Compound; Symmetry; System; Functional; Calculated direct band gap [eV]; experiment
BeCdSi₂P₄; I4̄; at a pressure of 16 GPa; HSE06@PBE; 1.821; -
rock-salt rubidium hydride; -; (001) plane strained biaxially by -3%, remaining dimensions unchanged; HSE06 hybrid DFT; 3.882; unstrained RbH (Fm-3m): band gap = 4.91 eV (powder, optical transmission)
ordered Ge₀.₄Si₀.₆; Imm2; +0.5% [001] uniaxial strain; SCAN; 0.631; -
wurtzite boron antimonide; -; -; PBE0; 2.848; -
cubic strontium zirconium trioxide; -; -; revPBE; 3.586; -
Al4P3As; R3m; +4.5% shear strain between [1-100] and [0001]; HSE03; 2.596; -
zinc telluride (ZnTe); P6₃mc; -; HSE06@PBE; 2.240; ZnTe (cubic, F-43m): band gap = 2.25 eV (300 K)
HgInGaTe₄; Aem2; -; PBE0@PBE; 1.648; -
zinc-blende magnesium monosulfide; -; under uniaxial strain of +1.5% in the [111] direction, other dimensions fixed; r2SCAN meta-GGA; 4.029; -
ordered Mg₀.₆Zn₀.₄O; R3̄m; -; DFT (PBE); 2.686; -
ordered ZnSe₀.₂₅S₀.₇₅; P4̄3m; -; revPBE+D3(BJ); 2.044; -
Pb2HfTiO6; P4/mmm; at 2 GPa; HSE06 hybrid DFT; 2.833; -
Mo2S2SeTe; P3m1; +0.5% biaxial strain in the (0001) plane; DFT-LDA; 1.263; -
Ga₂AlAsSb₂; Imm2; biaxially strained by -1% in the (001) plane; PBE0@PBE; 1.534; -
ordered ZrS₀.₅Se₁.₅; -; 2D sheet; HSE03; 1.553; -
Ge3SiO8; Immm; -1.2% uniaxial strain along [100]; DFT (PBE); 2.083; -
AlN; F-43m; +2% biaxial strain in the (111) plane; PBE+D3(BJ)-ATM; 3.706; AlN (F-43m): smallest direct gap = 5.93 eV (film, spectroscopic ellipsometry)
SbBN₂; C2/m; -; HSE06 hybrid DFT; 1.436; -
ordered Mg₀.₅Cd₀.₂₅Zn₀.₂₅O; P4/mmm; (100) plane strained biaxially by -1.5%, remaining dimensions unchanged; WC; 2.481; -
AuScBr₄; C2/m; -; HSEsol; 1.852; -
cubic barium metatitanate; Pm3̄m; biaxially strained by -0.75% in the (110) plane; rSCAN; 2.250; unstrained BaTiO3 (Pm-3m): band gap = 3.41 eV (thermal gap from high-temperature equilibrium conductivity (above 600 C), conductivity minimum vs PO2)
CdSnO2; P4mm; at 4.5 GPa; HSE06@PBE; 1.376; -
CaCdZnSe₃; P3m1; -; HSE06@PBE; 1.858; -
ordered AlAs₀.₅Sb₀.₅; R3m; biaxially strained by +2% in the (112̄0) plane; GW (G0W0 from PBE); 0.871; -
BaPbZr₂O₆; Cmmm; -; DFT-LDA; 3.340; -
ordered Ba₀.₅Ca₀.₅HfO₃; P4/mmm; -; B3LYP; 5.607; -
AlInGa2S6; R3; -; r2SCANh; 2.268; -
PbSi4C7; P-6; -; PBE+D3; 0.229; -
ordered MgS₀.₅Se₀.₅; P3m1; -; HSE06+D3(BJ); 3.843; -
bismuth selenide chloride (BiSeCl); Pnma; -; optB88-vdW; 1.624; -
Mg₂CdGe₃O₆; Cm; at a pressure of 9 GPa; HSE06@PBE; 1.515; -
ScInAlN₃; I4mm; biaxially strained by +1.5% in the (001) plane; HSE06 hybrid DFT; 2.165; -